Computed values

Task: estimate the DFT-LDA result for tetragonal SrAl4 (I4/mmm, no. 139) (+0.8% (100) biaxial strain).
Answer: atomic volume 21.4 Å³/atom

Task: estimate the DFT (PBEsol) result for tetragonal germania.
Answer: atomic volume 9.4 Å³/atom
In the lab, GeO2 (P42/mnm) shows a volume of 9.26 Å³/atom (diffraction).